L10 FePd, (110) surface plane, 3.8-Å-thick slab; DFT (PBEsol); vacuum work function 4.75 eV
intermetallic Cu2MnSn in Ama2, (100) surface plane, 4.3-Å-thick slab; DFT (PBEsol) (remark: not the ground state); vacuum work function 4.45 eV
B20 NiSi, (001) surface plane, 4.5-Å-thick slab; DFT (PBEsol); vacuum work function 4.80 eV [expt.: NiSi (Pnma): work function = 4.84 eV]
titanium silicide (TiSi), (010) slab, ≈12-Å-thick layer; DFT (PBE); vacuum work function 3.60 eV
iron nickel boride (FeNiB) in Fmmm, (110) surface plane, 5.3-Å-thick slab; DFT (PBEsol); vacuum work function 4.63 eV
cobalt selenide (Co3Se4) in C2/m, (001) surface plane, 15.8-Å-thick slab; HSE06 hybrid DFT (remark: doubtful: this k-mesh is coarse for a metal); vacuum work function 5.28 eV
NiAs-type SnCu in P63/mmc, (11-20) surface, 8.2 Å film; DFT (PBE); vacuum work function 4.47 eV
fluorite-type PtAl2, (110) surface plane, 8.3-Å-thick slab; DFT (PBEsol); vacuum work function 4.51 eV
yttrium nickel phosphide (YNi2P2) in I4/mmm, (100) surface plane, 3.8-Å-thick slab; DFT (PBEsol); vacuum work function 4.03 eV
tantalum palladium selenide (Ta2PdSe6) in C2/m, atomically thin sheet, 1-layer; DFT-LDA; vacuum work function 5.42 eV
IrTe2 in C2/m, (010) surface, 4.0 Å film; r2SCAN meta-GGA; vacuum work function 4.48 eV [expt.: IrTe2 (P-3m1): work function = 5.3 eV (single crystal, (001) face, 298 K, photoemission secondary-electron edge)]
α-Fe, (001) surface plane, 12.5-Å-thick slab; DFT (PBEsol); vacuum work function 4.03 eV [expt.: work function = 4.67 eV ((001) face)]
TaSSe in R3m, sheet, 4 layers; DFT-LDA (remark: doubtful); vacuum work function 5.98 eV
intermetallic TaMo, (010) slab, approx. thickness: 14 Å, orientation: {110} (parent cubic basis); DFT (PBEsol); vacuum work function 4.74 eV
intermetallic TaGa2Al, (100) slab, thickness ≈ 8 Å, Sn substituted for the outermost Al; DFT (PBE); vacuum work function 4.11 eV
1T-NiTe2, (10-10) surface plane, 10.0-Å-thick slab; DFT (PBE); vacuum work function 4.75 eV [expt.: NiTe2 (P-3m1): work function = 4.5 eV (single crystal, (0001) face, 300 K, low-energy cutoff in two-photon photoemission)]
NbWMo2 in Cmmm, (010) surface, 6.7 Å film; DFT (PBEsol); vacuum work function 4.80 eV
fcc Pd, (110) surface plane, 11.1-Å-thick slab; DFT-LDA; vacuum work function 5.18 eV [expt.: work function = 5.07 eV ((110) face, from a review of measurements)]
intermetallic AlCu in R-3m, (10-11) surface plane, 4.8-Å-thick slab; rev-vdW-DF2; vacuum work function 4.71 eV
zirconium titanium silicide (ZrTiSi2) in Pmc21, (010) surface plane, 5.1-Å-thick slab; PW91; vacuum work function 3.95 eV
TaW2 in Fmmm, (001) surface, 6.7 Å film; r2SCAN meta-GGA; vacuum work function 4.96 eV
HfTiGe2Si2 in C2, (100) surface, 4.4 Å film; DFT (PBE); vacuum work function 4.23 eV
Hf2ZrSe3Te3 in Cm, atomically thin sheet, N = 2 layers; PBE+D3(BJ); vacuum work function 4.92 eV
TiSnS2Se2 in P2/m, atomically thin sheet, N = 2 layers; MS2; vacuum work function 5.99 eV